Simulation summary

## Fe3N in P6322
DFT-PBEsol results
remark: without LO-TO splitting
highest zone-center phonon frequency: 603 cm-1

## rhombohedral ordered In₀.₁₂₅Ga₀.₈₇₅P in R3m, rhombohedral
DFT-PBEsol results
remark: without LO-TO splitting
highest zone-center phonon frequency: 386 cm-1

## Pt3Se4Te2 in P3m1
rVV10 results
remark: without LO-TO splitting
highest zone-center phonon frequency: 196 cm-1

## Ga2AlB2N5 in Cm
DFT-PBEsol results
remark: without LO-TO splitting
highest zone-center phonon frequency: 1020 cm-1

## hexagonal YMnPb in P6₃/mmc, hexagonal
DFT-HSE06 results
remark: without LO-TO splitting
highest zone-center phonon frequency: 183 cm-1

## orthorhombic Rb₄AuI₃ in Cmmm, orthorhombic, P = 4 GPa
DFT-r2SCAN results
remark: without LO-TO splitting
highest zone-center phonon frequency: 132 cm-1

## tetragonal AgTlI₂ in I4/mcm, tetragonal, P = 1 GPa
DFT-r2SCAN results
remark: without LO-TO splitting
highest zone-center phonon frequency: 133 cm-1

## monoclinic LHO (La₂Hf₂O₇) in C2/m, monoclinic
DFT-r2SCAN results
remark: without LO-TO splitting
highest zone-center phonon frequency: 798 cm-1
experiment: La2Hf2O7 (pyrochlore, Fd-3m): highest zone-centre phonon 755 cm⁻¹ (powder, highest Raman-active mode, F2g, Raman spectroscopy)

## cubic Pd₃Zn in Pm-3m, cubic, biaxially strained by +1.5% in the (001) plane
HSE12 results
remark: without LO-TO splitting
highest zone-center phonon frequency: 224 cm-1

## trigonal NaCaLaBr₆ in P3, trigonal
DFT-r2SCAN results
remark: without LO-TO splitting
highest zone-center phonon frequency: 149 cm-1

## Ba4As in Pm-3m
SevenNet-0 (machine-learned potential) results
remark: without LO-TO splitting
highest zone-center phonon frequency: 102 cm-1

## monoclinic Nb₃SeTe₈ in C2/m, monoclinic, shear strain of +2.25% between the [100] and [010] directions
r2SCAN+D3(BJ) results
remark: without LO-TO splitting
highest zone-center phonon frequency: 241 cm-1

## Pb4Hg2Se2TeS3 in C2, on the lattice of Cd4Hg2Se2TeS3
DFT-PBEsol results
remark: without LO-TO splitting
highest zone-center phonon frequency: 278 cm-1

## Pb2HfGeN4 in Cm, on the lattice of Sn2HfGeN4
DFT-r2SCAN results
remark: without LO-TO splitting
highest zone-center phonon frequency: 851 cm-1

## cubic ZrRuTe in F-43m, cubic, +0.8% [111] uniaxial strain
DFT-PBEsol results
remark: without LO-TO splitting
highest zone-center phonon frequency: 215 cm-1

## rhombohedral NaSr₂O₆I in R-3, rhombohedral
DFT-r2SCAN results
remark: without LO-TO splitting
highest zone-center phonon frequency: 733 cm-1
experiment: NaSr2O6I (P21/c): highest zone-centre phonon 725 cm⁻¹ (powder, Raman spectroscopy)

## trigonal Zr₄Si₂CN in P-3m1, trigonal, biaxially strained by -1.5% in the (0001) plane
MACE-MPA-0 (machine-learned potential) results
remark: without LO-TO splitting
highest zone-center phonon frequency: 461 cm-1

## In3AlAs2Sb2 in P3m1, -1% uniaxial strain along [0001]
PET-OMAD-S (machine-learned potential) results
remark: without LO-TO splitting
highest zone-center phonon frequency: 337 cm-1

## tetragonal MgCu₂SnSe₄ in P-42m, tetragonal
DFT (LDA) results
remark: without LO-TO splitting
highest zone-center phonon frequency: 316 cm-1

## Al2In2PAsSb2 in Cm, -1.5% uniaxial strain along [100], other dimensions held
DFT-PBEsol results
remark: without LO-TO splitting
highest zone-center phonon frequency: 358 cm-1

## orthorhombic Ba₅OSe₄ in Immm, orthorhombic
DFT-r2SCAN results
remark: without LO-TO splitting
highest zone-center phonon frequency: 230 cm-1

## Y4Hg3Zn in P4/mmm, at 8 GPa
DFT-r2SCAN results
remark: without LO-TO splitting
highest zone-center phonon frequency: 175 cm-1

## rhombohedral CaAgIn₂ in R3m, rhombohedral
DFT-PBEsol results
remark: without LO-TO splitting
highest zone-center phonon frequency: 172 cm-1

## cubic Ta₆GaSb in Pm-3, cubic
PET-OMat-S (machine-learned potential) results
remark: without LO-TO splitting
highest zone-center phonon frequency: 211 cm-1